Q: What does GW (G₀W₀@PBE) give for trigonal ordered Na0.5Li2.5P in P3m1 (+2% biaxial (0001) strain at constant perpendicular cell length)?
A: The theoretical band gap is 1.8 eV.

Q: What does GGA-PBE give for monoclinic SbGaPAs in Pm?
A: The ρ_calc is 4.786 g/cc, the average nearest-neighbor distance is 2.497 Å, the cell length a is 6.454 Å, the lattice parameter b is 4.001 Å, the lattice constant c is 12.37 Å and the angle β between the conventional lattice vectors a and c is 104.3 °.

Q: What does GGA-PBE give for tetragonal La2GaAlO6 in P4/mmm (remark: doubtful)?
A: The mh* (harmonic average over directions) is 1.030 m0.

Task: estimate the GGA-PBEsol result for trigonal Ga6SbAs5 in P3m1.
Answer: ρ_calc 5.343 g/cc, average nearest-neighbor distance 2.471 Å, cell length a 4.047 Å, lattice constant c 20.04 Å and average Sb-site bond length (4 nearest neighbors) 2.589 Å

Task: estimate the GGA-PBE result for orthorhombic WMoSiN in Pmm2 (+1% strain applied along the [010] axis).
Answer: largest Mo–ligand distance in the first coordination shell 2.190 Å and average strain perpendicular to the loading direction -0.256 %

Q: What does GGA-PBE give for rutile GeO2 in P4_2/mnm ((001) in-plane biaxial strain of -1%)?
A: The lowest Γ-point phonon frequency excluding acoustic modes (imaginary reported as negative) is 148.9 cm⁻¹.

Task: estimate the GGA-PBEsol result for hexagonal Lu2CoIn3 in P6_3/mmc (+2.4% strain applied along the [0001] axis).
Answer: cell length a 5.716 Å, lattice constant c 8.855 Å, ρ_calc 9.987 g/cc, average nearest-neighbor distance 2.891 Å, shortest In nearest-neighbour distance 2.752 Å and largest In–ligand distance in the first coordination shell 3.341 Å

Task: estimate the rigid-ion Morse (force field) result for tetragonal Nd2ZnTiO6 in P4/mmm.
Answer: Voigt–Reuss–Hill shear modulus 84.65 GPa, Young's modulus E in the Hill approximation 213.7 GPa, elastic stiffness constant C11 287.6 GPa, elastic stiffness constant C12 92.19 GPa, elastic stiffness constant C13 92.72 GPa and elastic stiffness constant C33 225.4 GPa

Task: estimate the PET-OMat-S (machine-learned potential) result for 3R-CuInO2.
Answer: compression modulus 118 GPa

Task: estimate the PET-OMat-S (machine-learned potential) result for hexagonal CrNb3S6 in P6_322 ((10-10) in-plane biaxial strain of +1%).
Answer: volume 18 Å³ per atom

Q: What does SevenNet-0 (machine-learned potential) give for SnSiO4 in P321 (remark: without LO-TO splitting)?
A: The highest phonon wavenumber at q = 0 (without LO–TO splitting) is 1124 cm⁻¹.

Q: What does GGA-PBEsol give for Cu3Au-type PdAu3?
A: The volume is 17 Å³ per atom.

Q: What does GW (G₀W₀@PBE) give for ReO3-type WO3 ((001) in-plane biaxial strain of -1%)?
A: The theoretical band gap is 1.1 eV.
In experiments on unstrained WO3 (P21/c), the band gap is 2.8 eV (approximate).

Task: estimate the GGA-PBEsol result for trigonal Hf5TaCN5 in P3m1 (P = 8 GPa).
Answer: D(E) averaged from about 0.4 eV below to about 0.4 eV above EF 0.283 states/eV per atom

Q: What does GGA-PBEsol give for Hf2ZrMoN4 in P2/m?
A: The D(E) averaged from about 0.2 eV below to about 0.2 eV above EF is 0.268 states/eV per atom.

Task: estimate the GGA-PBE result for rhombohedral LiSbO3 in R-3 ((11-20) in-plane biaxial strain of -3%).
Answer: volume 11 Å³ per atom
Experiment gives unstrained LiSbO3 (Pnna) a volume of 10.78 Å³/atom (diffraction).